Q: What does GFN1-xTB (tight binding) give for a nanosheet of WS2 (+0.75% in-plane uniaxial strain perpendicular to the shortest lattice vector)?
A: The theoretical band gap E_g is 0.00 eV.

Task: estimate the BLYP result for trigonal NbSiC2 (No. 156) (P3m1 atomic arrangement with 38% mixed pairs).
Answer: theoretical band gap E_g 0.00 eV

Task: estimate the optB88-vdW result for hexagonal ordered W0.5Mo0.5SSe (No. 187).
Answer: theoretical band gap E_g 0.82 eV
In the lab, W0.5Mo0.5SSe (alloy, P63/mmc) shows an optical gap of 1.74 eV (nanostructure, UV-Vis absorbance).

Task: estimate the PBE0 result for GaP (at the lattice parameters of AlP).
Answer: theoretical band gap E_g 3.01 eV
In the lab, unstrained GaP (zincblende, F-43m) shows a band gap of 2.25 eV (indirect).